Sn3Ge3Se5Te (P4mm)
functional: PBEsol
volume: 25.0 Å³/atom

AgTaF6 (P4_2/mcm)
functional: r2SCAN
volume: 14.7 Å³/atom
measured: volume 14.98 Å³/atom (diffraction)

Ba2LaRuO6 (R-3), +1.6% axial strain in the [1-100] direction
functional: HSE06
volume: 15.6 Å³/atom
measured: unstrained Ba2LaRuO6 (P-1): volume 15.59 Å³/atom (diffraction)

Na4Si3Ge (Pmm2), under biaxial strain of +0.5% in the (010) plane
functional: r2SCAN
volume: 24.1 Å³/atom

Sb4S3 (R-3m), under biaxial strain of +2% in the (0001) plane
functional: BEEF-vdW
volume: 28.2 Å³/atom

MgZrPd2 (P6_3/mmc)
functional: r2SCAN
volume: 17.9 Å³/atom

Co3Si (P6_3/mmc), -1.5% axial strain in the [1-100] direction
functional: HSE06
volume: 9.9 Å³/atom

AgSbO2 (R-3m)
functional: PBEsol
volume: 15.2 Å³/atom

Ag2TeCl6 (R-3), R3 order with 67% unlike pairs
functional: r2SCAN+D3(BJ)
volume: 24.9 Å³/atom

PPbF7 (P-1)
functional: r2SCAN+rVV10
volume: 12.1 Å³/atom

ZrSe2 (R-3m)
functional: r2SCAN+D3(BJ)
volume: 26.2 Å³/atom

LiN3 (R-3m)
functional: rMS-RPBEl
volume: 12.1 Å³/atom

pyrochlore In2Ge2O7, under biaxial strain of +0.75% in the (111) plane
functional: PET-OMAD-S (machine-learned potential)
volume: 10.6 Å³/atom
measured: unstrained In2Ge2O7 (C2/m): volume 12.54 Å³/atom (diffraction)

Rb2AgF5 (P4/mmm), -0.5% axial strain in the [100] direction
functional: r2SCAN
volume: 19.4 Å³/atom

Cd3Hg2ZnTe6 (Cm)
functional: r2SCAN
volume: 34.2 Å³/atom

Cs2SbF6 (Fm-3m)
functional: SevenNet-0 (machine-learned potential)
volume: 23.3 Å³/atom

TiNi3 (Fm-3m)
functional: EAM (force field)
volume: 12.7 Å³/atom
measured: TiNi3 (P63/mmc): volume 11.67 Å³/atom (diffraction)

InSH (Pm), +1% uniaxial strain along [001]
functional: PET-MAD-S 1.6+D3(BJ) (machine-learned potential)
volume: 21.8 Å³/atom

La3Co7Pd2 (R-3m)
functional: HSE06
remark: doubtful
volume: 18.1 Å³/atom

Ta4Mo3Ir (Pmmm), under biaxial strain of +2.4% in the (001) plane
functional: HSE06
volume: 16.7 Å³/atom

Pb2Cd3S3Se2 (R3m)
functional: PET-OMat-S (machine-learned potential)
volume: 31.4 Å³/atom

UIrSi2 (Immm)
functional: PBEsol
volume: 17.1 Å³/atom

Ba2RuCdN (P4/mmm)
functional: PBEsol
volume: 24.9 Å³/atom

SrHg2Ga2 (P4/nmm), under biaxial strain of +1% in the (110) plane
functional: r2SCAN
volume: 24.1 Å³/atom

ZrPd2Cu (I4/mmm), under biaxial strain of -1.5% in the (110) plane
functional: r2SCAN
volume: 15.3 Å³/atom

Cs6TeSO8F2 (F-43m), under biaxial strain of -1.5% in the (111) plane
functional: PET-OMAD-S (machine-learned potential)
volume: 24.1 Å³/atom

BaSrLiRuO6 (F-43m)
functional: PBEsol
volume: 12.2 Å³/atom

In2Se (Pnnm), under 8 GPa pressure
functional: SevenNet-0 (machine-learned potential)
volume: 23.6 Å³/atom

Na2Hg2GeSn (P-6m2)
functional: r2SCAN
volume: 23.7 Å³/atom

ZrRhAl5 (P4/mmm)
functional: LDA
volume: 16.4 Å³/atom

BaNiO2 (P3121)
functional: r2SCAN
volume: 16.4 Å³/atom
measured: BaNiO2 (Cmcm): volume 15.58 Å³/atom (diffraction)

TiNb2Ir4Al (R-3m)
functional: r2SCAN
volume: 15.4 Å³/atom